DFT results

compound & symmetry & case & method & remark & result & expt. \\
\hline
BeCl2 & P2_1/c & - & r2SCAN+rVV10 & - & density 2.15 g/cm³; cohesive energy 3.85 eV/atom & BeCl2 (orthorhombic, Ibam): density = 1.9 g/cm³ (298 K); BeCl2 (phase not stated): cohesive energy = 3.742 eV per atom \\
tetragonal Mn2RhSn & - & - & DFT (PBE) & - & density 9.05 g/cm³; energy above competing phases 96 meV/atom; cohesive energy 4.32 eV/atom; states at Fermi level 0.74 per eV per atom & - \\
half-Heusler ZrCoAs & - & - & DFT-LDA & - & net moment 0.00 μB per atom & - \\
Cs4PtI2 & Fd-3m & - & DFT (PBE) & - & density 3.56 g/cm³; cohesive energy 2.42 eV/atom & - \\
CsCrF3 & I4/mcm & - & DFT (PBE) & - & volume 18.3 Å³ per atom & - \\
LiCr2O4 & Pmn2_1 & - & r2SCAN+U & - & density 4.37 g/cm³; energy above competing phases 15 meV/atom; states at Fermi level 0.26 per eV per atom & - \\
Fe3Rh & Fm-3m & transition: Curie & PBE linear response, mean field & - & mean-field Curie temperature by linear response 1527 K & - \\
Zn4TeS3 & I-42m & - & DFT (r2SCAN) & - & electronic permittivity by r2SCAN 6.10 & - \\
LiLu5Se8 & P-1 & - & r2SCAN+rVV10 & - & energy of formation -2.01 eV per atom & - \\
U4Ga7Al6 & Im-3m & - & DFT (PBE) & - & lead of parallel spins over the best other order -113 meV per magnetic atom & - \\
WO3 & P212121 & - & r2SCAN+D4 & - & energy of formation -2.27 eV per atom & WO3 (P21/c): formation enthalpy = -842.9 kJ/mol, or -2.184 eV/atom \\
CaFe2O4 & Cmc21 & - & hybrid DFT (HSE06) & - & energy of formation -2.12 eV per atom & CaFe2O4 (Pnma): formation enthalpy = -2.2517 eV/atom (single crystal, 298 K) \\
MgHfS3 & R-3 & - & r2SCAN+D3 & - & energy of formation -1.74 eV per atom & - \\
Er3Ni2Al2Si2 & Pm & - & DFT (r2SCAN) & - & density 7.60 g/cm³; energy above competing phases 160 meV/atom; states at Fermi level 0.22 per eV per atom & - \\
K2NaGaAs2 & Ibam & - & DD-r2SCANH with spin-orbit coupling & - & excess of the least direct gap over the band gap by DD-r2SCANH 0.00 eV & - \\
NiBO3 & R-3c & - & r2SCAN+rVV10 & - & volume 8.2 Å³ per atom & - \\
Cr2S & Fm-3m & - & DFT (r2SCAN) & - & net moment 0.00 μB per atom & - \\
Si16Sb6As32Te9 & P-3 & - & r2SCAN+rVV10 & - & density 4.72 g/cm³; energy above competing phases 39 meV/atom; cohesive energy 3.47 eV/atom & - \\
Ba2SnTeO6 & R-3 & - & r2SCANh & - & volume 14.9 Å³ per atom & - \\
Fe2HfBr10 & P2/c & - & r2SCAN+rVV10 & the magnetic order is undecided & largest atomic moment 3.92 μB; magnetisation 0.00 T; lead of parallel spins over the best other order -7 meV per magnetic atom & - \\
TaOs & Pm-3m & - & DFT (PBE) & - & net moment 0.00 μB per atom & - \\
KRu2Ge2 & I4/mmm & - & DFT (r2SCAN) & - & volume 20.2 Å³ per atom & - \\
Zn2GeS4 & I-4 & - & DFT (PBE) & - & volume 21.3 Å³ per atom & - \\
CuCoF6 & C2/m & - & r2SCAN+U & - & largest atomic moment 3.08 μB; magnetisation 0.00 T; lead of parallel spins over the best other order -195 meV per magnetic atom & - \\
Ti4Fe5Co7 & P-43m & - & DFT (r2SCAN) & - & largest atomic moment 3.11 μB; magnetisation 1.31 T; size of the spin polarisation at Fermi level 60 %; lead of parallel spins over the best other order 904 meV per magnetic atom & - \\
alpha-FeSO4 & - & - & DFT (PBE) & - & net moment 0.00 μB per atom & - \\
LiTi2N3 & Cmcm & - & DFT (PBE) & - & density 3.55 g/cm³; energy above competing phases -59 meV/atom; cohesive energy 6.02 eV/atom; states at Fermi level 0.01 per eV per atom & - \\
Li6NBr3 & I4/m & - & hybrid DFT (HSE06) & - & calculated least direct gap 3.58 eV & - \\
BaTcO3 & Pm-3m & - & DFT (r2SCAN) & - & volume 13.2 Å³ per atom & - \\
Ni2TaGa & Fm-3m & - & DFT (r2SCAN) & - & shear modulus 50 GPa; Young's modulus 140 GPa & - \\
ThNbAsH & P4/nmm & - & DFT (r2SCAN) & - & density 9.36 g/cm³; energy above competing phases 131 meV/atom; cohesive energy 5.20 eV/atom; states at Fermi level 0.52 per eV per atom & - \\
AgPdMoCl6 & C2/m & gap: HSE06, wavelength: 589, thickness: 500 & r2SCAN+U+rVV10 with independent particles and HSE06's gap, at long wavelengths & - & long-wave refractive index by independent particles 2.40; long-wave birefringence by independent particles 0.045 & - \\